Calculated properties

Within DFT-LDA, ordered Ge0.125Si0.875 in P-43m, #215 (-2.25% biaxial strain in (001), no Poisson relaxation) (remark: without LO-TO splitting) is found to have a highest-frequency Γ mode without LO–TO splitting of 529 1/cm.

Within DFT (PBEsol), CuAu-ordered silver indium diselenide (remark: without LO-TO splitting) is found to have a highest-frequency Γ mode without LO–TO splitting of 203 1/cm. In experiments on AgInSe2 (I-42d), the highest zone-centre phonon is 219 cm⁻¹ (single crystal, polarised far-infrared reflectivity at room temperature).

Within DFT (PBEsol), Hf2YZr in Pmm2, #25 (+2.4% [001] uniaxial strain) (remark: without LO-TO splitting) is found to have a highest-frequency Γ mode without LO–TO splitting of 168 1/cm.

Within SevenNet-0 (machine-learned potential), F2O2PrY in R3m, #160 (remark: without LO-TO splitting) is found to have a highest-frequency Γ mode without LO–TO splitting of 440 1/cm.

Within EAM (force field), CoFeNi in Imm2, #44 (remark: without LO-TO splitting) is found to have a highest-frequency Γ mode without LO–TO splitting of 265 1/cm.

Al2HfN7Ti4 in R3m, #160 was studied in MACE-MPA-0 (machine-learned potential) (remark: without LO-TO splitting), where its highest-frequency Γ mode without LO–TO splitting equals 705 1/cm.

AlGaN3Sc in P3m1, #156 was studied in DFT (PBEsol) (remark: without LO-TO splitting), where its highest-frequency Γ mode without LO–TO splitting equals 701 1/cm.

Within MACE-MPA-0 (machine-learned potential), HfO6Pb2Ti in P4/mmm, #123 (remark: without LO-TO splitting) is found to have a highest-frequency Γ mode without LO–TO splitting of 718 1/cm.